PBE predicts that iron (Fm-3m) (remark: doubtful) has an atomic volume of 10.3 Å^3/atom. Experiment gives it a volume of 11.58 Å³/atom (diffraction).
PBE predicts that B2NP (P3m1) has an atomic volume of 8.9 Å^3/atom.
PBE predicts that Ru2Rh3CoAl6 (Pmmm) (-1% uniaxial strain along [001]) has an atomic volume of 13.2 Å^3/atom.
PBEsol gives GaInPSb (P3m1) ((0001) in-plane biaxial strain of +2%) an atomic volume of 27.8 Å^3/atom.
PBE predicts that Hf5SiN8 (I-4) has an atomic volume of 13.1 Å^3/atom.
PET-MAD-S 1.6 (machine-learned potential) predicts that Sc3BN4 (Pm) has an atomic volume of 12.4 Å^3/atom.
SevenNet-0 (machine-learned potential) gives intermetallic CdZn11 (Pmm2) ((100) in-plane biaxial strain of -0.5%) an atomic volume of 15.8 Å^3/atom.
PBE gives ordered In0.5Al0.5Sb (P3m1) ((0001) in-plane biaxial strain of -1.2%) an atomic volume of 32.6 Å^3/atom.
GFN1-xTB (tight binding) gives nevskite (bismuth monoselenide) ((0001) in-plane biaxial strain of -3%) an atomic volume of 26.2 Å^3/atom. Measurements on unstrained BiSe (Fm-3m) find a volume of 26.87 Å³/atom (diffraction).
PBEsol gives Pb5SiC2 (P3m1) an atomic volume of 22.6 Å^3/atom.
PBEsol gives AlBiPAs (P3m1) an atomic volume of 27.0 Å^3/atom.
MACE-MPA-0 (machine-learned potential) predicts that ordered Hf0.6Zr0.4N (R-3m) has an atomic volume of 11.9 Å^3/atom.
SevenNet-0 (machine-learned potential) gives ruthenium cobalt silicide (RuCo3Si4) (R3) (-3% uniaxial deformation along [1-100]) an atomic volume of 11.3 Å^3/atom.
PBEsol predicts that ScLaB2O6 (R-3) (+1.5% uniaxial deformation along [11-20]) has an atomic volume of 11.7 Å^3/atom.
SevenNet-0+D3(BJ) (machine-learned potential) predicts that Ba2ZrTiO6 (P4/mmm) has an atomic volume of 14.0 Å^3/atom.
PBE+D3(BJ) predicts that Mo2W2Se3Te5 (Pm) (+1.5% uniaxial deformation along [010]) has an atomic volume of 22.7 Å^3/atom.